Computed values

[optB88-vdW] YScInN3 (P3m1), +0.8% biaxial strain in the (10-10) plane: calculated band gap = 1.14 eV
[LAK] In6PAs3Sb2 (P3m1), -2.4% biaxial strain in the (0001) plane: calculated band gap = 0.00 eV
[LDA] Ga2AlBP4 (R3m): calculated band gap = 0.91 eV
[PBE+D3(BJ)] silver aluminate (P3m1): calculated band gap = 0.00 eV; vs measured: AgAlO2 (Pna21): band gap = 2.83 eV
[PBEsol] Li4CaN2 (I41/amd), keeping the Li4SrN2 lattice: calculated band gap = 1.08 eV
[PBE] AuNi9In2 (Cmmm), at p = 6 GPa: calculated band gap = 0.00 eV
[revPBE] Li2TaVO6 (R3): calculated band gap = 2.39 eV
[rev-vdW-DF2] WMoS2Te2, sheet, +4.8% biaxial strain in its plane: calculated band gap = 0.62 eV
[r2SCAN] Ni4GeSi3 (P21), at p = 6 GPa: calculated band gap = 0.00 eV
[HSE06@PBE] Ga2TeSe (P3m1): calculated band gap = 0.98 eV; vs measured: GaTe0.5Se0.5 (alloy, monoclinic, C2/m): band gap = 1.8 eV (nanostructure, photoluminescence)
[r2SCAN] Mg5S4Te (I-4m2): calculated band gap = 2.24 eV
[HSE06] MgCoO2 (Pmn21) (remark: not the ground state): calculated band gap = 2.60 eV
[r2SCAN] Hf2VWSi4 (Pmmm): calculated band gap = 0.00 eV
[PBE+D3(BJ)] Ag2ZnIn2S5 (P3m1), +4.5% biaxial (0001) strain at constant perpendicular cell length: calculated band gap = 0.00 eV
[HSE06@PBE] zirconium tetrafluoride (Ccce): calculated band gap = 8.31 eV
[HSE06@PBE] Ge2As2Te5 (P-3m1), -1% biaxial strain in the (0001) plane: calculated band gap = 0.55 eV
[rev-vdW-DF2] Ni3GeO4 (Cm), -1% uniaxial strain along [001]: calculated band gap = 0.00 eV
[HSE06] Si2GeO6 (C2): calculated band gap = 6.71 eV
[HSE06@PBE] lithium niobate (C2/m): calculated band gap = 5.61 eV; vs measured: LiNbO3 (R3c): optical gap = 3.68 eV (direct, stoichiometric composition)
[PBE] PbAl2HfO6 (Imm2), under biaxial strain of -2% in the (010) plane: calculated band gap = 2.99 eV
[PBE0@PBE] gold(I) bromide, sheet, ε_biax = +2% in plane: calculated band gap = 3.92 eV
[r2SCAN] La2V2O9 (C2/m): calculated band gap = 0.00 eV
[LDA] hexagonal sodium antimonide, uniaxially strained by +1% along [1-100]: calculated band gap = 0.34 eV; vs measured: Na3Sb (hexagonal, Na3As type, P63/mmc): band gap = 1.1 eV (n-type)
[HSE06@PBE] Zn2SeTe (P3m1): calculated band gap = 1.22 eV; vs measured: ZnSe0.5Te0.5 (alloy, F-43m): band gap = 2.12 eV
[r2SCAN+rVV10] YSc2AlN4 (Cm), under biaxial strain of +1.5% in the (100) plane: calculated band gap = 0.79 eV
[GLLB-SC] 8H-zinc sulfide: calculated band gap = 3.47 eV; vs measured: band gap = 3.83 eV (8H)
[HSE06@PBE] wurtzite ZnO (P63mc): calculated band gap = 2.58 eV; vs measured: band gap = 3.3 eV (298 K)
[PBE+D3(BJ)] W2Mo2STe7, sheet, ε_biax = +1.5% in plane: calculated band gap = 0.00 eV
[HSE06@PBE] Ga5P2As2Sb (Cm), under biaxial strain of -1.5% in the (001) plane: calculated band gap = 1.31 eV
[LDA] potassium tetrabromopalladate(II) (P4/mmm): calculated band gap = 1.10 eV; vs measured: optical gap = 1.82 eV (single crystal, 8 K, optical absorption)
[r2SCAN] NiAs-type nickel bismuthide, uniaxially strained by +1% along [0001]: calculated band gap = 0.00 eV; vs measured: unstrained NiBi (B8_1, P63/mmc): band gap = 0 eV (a metal, no gap)
[HSE06] tin dioxide (P42/nmc): calculated band gap = 2.38 eV; vs measured: SnO2 (tetragonal, P42/mnm): band gap = 3.54 eV (300 K)